Computed values

At the HSE06 level, MgZn2O3 in P3m1 (biaxially strained by +0.75% in the (0001) plane ({111} in cubic notation)) shows a calculated largest gap near EF of 2.857 eV and a calculated energy separation between the highest filled and lowest empty states of 2.857 eV. Experiment gives MgZn2O3 (alloy, P63mc) a band gap of 3.99 eV (film, optical transmission).

According to r2SCAN, Ta substituting for Nb in fergusonite YNbO4 in C2/c (1 in 4) has a calculated largest gap near EF of 4.128 eV and a calculated energy separation between the highest filled and lowest empty states of 4.128 eV. Experiment gives undoped YNbO4 (C2/c) a band gap of 4.1 eV (powder, absorption edge and luminescence excitation).

At the r2SCAN level, Sb at the Si position (Sb_Si) (site 1 of 2) in GeSi2N4 in P21/m (x_Sb = 25%) shows a calculated largest gap near EF of 0.651 eV and a calculated energy separation between the highest filled and lowest empty states of 0.051 eV.

According to r2SCAN, Ga5AlP6 in P3m1 has a calculated largest gap near EF of 1.746 eV and a calculated energy separation between the highest filled and lowest empty states of 1.746 eV.